Computed values

[r²SCAN+D3(BJ)] NbWMoSe6 (Cm, monoclinic), at 3 GPa: largest Mo–ligand distance in the first coordination shell = 2.532 Å, volume change = -5.389 %
[HSE12s] NbCo2Cu (I4/mmm), on the lattice of MoCo2Cu: magnetic moment per atom = 0.85 Bohr magnetons per atom
[N12] hexagonal ZnTe (P6_3mc, hexagonal), ε_biax = -2.4% in the (10-10) plane: hole effective mass (harmonic mean over directions) = 0.255 mₑ, total energy per atom referenced to zero strain = 10.08 meV atom⁻¹, mean in-plane normal stress in the tension-positive convention = -2.352 GPa; vs experimental value: unstrained ZnTe (F-43m): hole mass 0.6 m_e (300 K)
[PBEsol] BiSbO4 (I4_1/amd, tetragonal) (remark: doubtful): me* = 0.89 mₑ
[r2SCAN] L12 TiIr3 (Pm-3m): calculated bandgap energy = 0.00 eV
[PET-OMAD-S (machine-learned potential)] In3P2As (P-4m2, tetragonal), P-4m2 ordering, 44% unlike pairs: V/N = 26.3 Å^3/atom
[mBEEF] CuAgN2C2O2 (P-1, triclinic), P-1 ordering, 100% unlike pairs (remark: doubtful: it includes the strain energy of another functional's geometry): heat of formation = 0.31 eV atom⁻¹
[MACE-MPA-0 (machine-learned potential)] LuNbO4 (P2/c, monoclinic): GH = 61.39 GPa, E_VRH = 161.8 GPa, ν_VRH = 0.318, speed of sound (longitudinal, polycrystalline) = 5.498 km/s, aggregate shear-wave velocity VS = 2.840 km/s, θD from elastic constants = 412.7 K
[optPBE-vdW] Zr2TaMn3 (P4/mmm), +0.8% uniaxial strain along [001]: calculated bandgap energy = 0.00 eV
[rVV10] C12H24N2S2 (P-1, triclinic), at 3 GPa: V/N = 7.6 Å^3/atom
[PBEsol] CoFe (P-3m1, trigonal): V/N = 10.9 Å^3/atom; vs experimental value: CoFe (Pm-3m): volume 11.66 Å³/atom (diffraction)
[PBEsol] FeAlPb (I4mm, tetragonal) (remark: doubtful: two programs disagree under PBEsol): second-order elastic constant C12 = 55.07 GPa, second-order elastic constant C13 = 21.15 GPa, second-order elastic constant C33 = 23.32 GPa, second-order elastic constant C44 = 19.42 GPa, highest spin moment of any atom = 1.467 μB, ν_VRH = 0.236